First-principles data

Q: What does PBEsol give for Co2HfB2 (space group #139)?
A: The ΔHf is -0.75 eV per atom.

Q: What does r2SCAN give for gadolinium orthogallate (space group #12)?
A: The ΔHf is -2.74 eV per atom.

Q: What does PBEsol give for Al2PtNi (space group #123) (uniaxial strain ∥ [001]: -0.8%) (remark: without LO-TO splitting)?
A: The ω_max(Γ) is 344 cm^-1.

Q: What does r2SCAN give for SnPbSSe (space group #160) (+2.4% biaxial strain in (0001), no Poisson relaxation) (remark: doubtful: a control may not isolate what it is meant to, or may not be quite as described)?
A: The strain-induced change in total energy is 9.815 meV per atom and the mean in-plane stress σ∥ (positive = tensile) is 2.408 GPa.

Task: estimate the PBEsol result for L-Mg2NF (at 5 GPa).
Answer: volume per atom 10.5 Å³/atom
In experiments on Mg2NF (I41/amd) at ambient pressure, the volume is 11.00 Å³/atom (diffraction).

Task: estimate the PBEsol result for GaInMn6C2 (space group #225).
Answer: formation energy referenced to the Pm-3m phases of Mn3InC and Mn3GaC 10.86 meV per atom, isotropic Poisson ratio (VRH) 0.259, aggregate compressional wave velocity VP 7.098 km s⁻¹, transverse elastic wave velocity in the polycrystal 4.049 km s⁻¹ and Debye characteristic temperature from elastic data 601.2 K

Task: estimate the HSE06 result for NiRhIrTa (space group #47) (keeping the HfIrRhNi lattice).
Answer: near-Fermi-level density of states (DOS, window half-width ≈ 0.2 eV) 0.182 states/eV per atom, near-EF spin polarization -42.02 % and maximum site-projected spin moment 0.794 μB

Task: estimate the PET-OMat-S+D3(BJ) (machine-learned potential) result for chalcopyrite magnesium germanium arsenide.
Answer: ΔHf -0.21 eV per atom

Task: estimate the PBEsol result for zinc aluminate (space group #74).
Answer: ΔHf -2.57 eV per atom
Experiment gives ZnAl2O4 (Fd-3m) a formation enthalpy of -2071 kJ/mol (298 K).

Task: estimate the HSE06 result for CdMgGe2As4 (space group #82) (at 2 GPa).
Answer: a-axis lattice constant 5.920 Å, c 11.07 Å, density 4.981 g/cm³, avg. NN distance rNN 2.465 Å, shortest As–neighbor distance in the first coordination shell 2.418 Å and distance from arsenic to the furthest atom in its first coordination sphere 2.629 Å

Task: estimate the HSE06 result for CaPN (space group #11).
Answer: G_VRH 46.55 GPa, Young's modulus E in the Hill approximation 116.5 GPa, isotropic Poisson ratio (VRH) 0.252, aggregate compressional wave velocity VP 7.023 km s⁻¹, transverse elastic wave velocity in the polycrystal 4.045 km s⁻¹ and Debye characteristic temperature from elastic data 524.8 K

Task: estimate the PET-OMat-S (machine-learned potential) result for Heusler Co2MnGa (space group Fm-3m) (-1% biaxial strain in the (111) plane).
Answer: strain-induced change in total energy 3.240 meV per atom and mean in-plane stress σ∥ (positive = tensile) -4.667 GPa

Task: estimate the LDA result for Pb3SeTe2 (space group #164) (remark: without LO-TO splitting).
Answer: ω_max(Γ) 134 cm^-1

Task: estimate the r2SCAN+SOC result for La4SnSe3 (space group I4/mmm) (-0.8% uniaxial strain along [100]).
Answer: near-Fermi-level density of states (DOS, window half-width ≈ 0.2 eV) 0.435 states/eV per atom

Q: What does AM05 give for AlPd6Ta (space group #123)?
A: The volume per atom is 14.5 Å³/atom.

Task: estimate the SCAN+rVV10 result for rhombohedral aluminum carbide.
Answer: volume per atom 11.4 Å³/atom
Experimentally, it has a volume of 11.42 Å³/atom (diffraction).

Q: What does PBE0 give for CuAgK2Te2 (space group #187)?
A: The calculated band-gap energy is 2.02 eV.

Task: estimate the LDA result for ZnCu2Cl4 (space group #111).
Answer: ΔHf -0.84 eV per atom

Task: estimate the WC result for AlZnAsS (space group #160).
Answer: B0 71 GPa

Task: estimate the PET-MAD-S 1.6 (machine-learned potential) result for W2BaO6 (space group #12).
Answer: G_VRH 41.87 GPa, Young's modulus E in the Hill approximation 110.8 GPa, isotropic Poisson ratio (VRH) 0.323, aggregate compressional wave velocity VP 4.682 km s⁻¹, transverse elastic wave velocity in the polycrystal 2.392 km s⁻¹ and Debye characteristic temperature from elastic data 322.4 K

Q: What does SevenNet-0 (machine-learned potential) give for PtLaAs (space group #109) ((110) in-plane biaxial strain of +3%)?
A: The volume per atom is 23.5 Å³/atom.

Q: What does r2SCAN give for InKO2 (space group #194) (remark: without LO-TO splitting)?
A: The ω_max(Γ) is 515 cm^-1.

Q: What does LAK give for Au2Ti2C (space group #166) (remark: doubtful: it includes the strain energy of another functional's geometry)?
A: The ΔHf is -0.57 eV per atom.

Task: estimate the PET-OMat-S (machine-learned potential) result for PtNb4 (space group #166) (remark: without LO-TO splitting).
Answer: ω_max(Γ) 218 cm^-1

Q: What does TASK give for Cs6B2AsP3 (space group #1)?
A: The average electron effective mass is 0.89 m_0.

Q: What does r2SCAN give for Ba2SrSeO6 (space group Fm-3m)?
A: The lowest ω_opt(Γ) (< 0 if imaginary) is 66.21 cm^-1, the orientationally averaged electronic relative permittivity εr,∞ is 3.817, the mean long-wavelength refractive index is 1.954 and the birefringence (ne − no) is 0.000.

Q: What does MACE-MPA-0 (machine-learned potential) give for MgPt5 (space group Cmmm)?
A: The G_VRH is 75.33 GPa, the Young's modulus E in the Hill approximation is 200.8 GPa, the isotropic Poisson ratio (VRH) is 0.333, the aggregate compressional wave velocity VP is 4.097 km s⁻¹, the transverse elastic wave velocity in the polycrystal is 2.052 km s⁻¹ and the Debye characteristic temperature from elastic data is 275.1 K.

Task: estimate the r2SCAN result for In3As2Sb (space group #44).
Answer: a-axis lattice constant 4.428 Å, lattice parameter b 13.28 Å, c 6.252 Å, density 5.566 g/cm³ and avg. NN distance rNN 2.675 Å

Q: What does HSE06+D3(BJ) give for VHfI6 (space group #12) ((0001) in-plane biaxial strain of +1.5%)?
A: The maximum site-projected spin moment is 2.580 μB.

Task: estimate the r2SCAN result for La3Te2S (space group P-3m1) (at 4 GPa).
Answer: calculated band-gap energy 0.00 eV

Task: estimate the HSE06 result for AlGaSc2N4 (space group #82) ((001) in-plane biaxial strain of +2.4%).
Answer: calculated band-gap energy 3.99 eV

Task: estimate the vdW-DF-cx result for Pd2TiO6 (space group #162).
Answer: average electron effective mass 0.63 m_0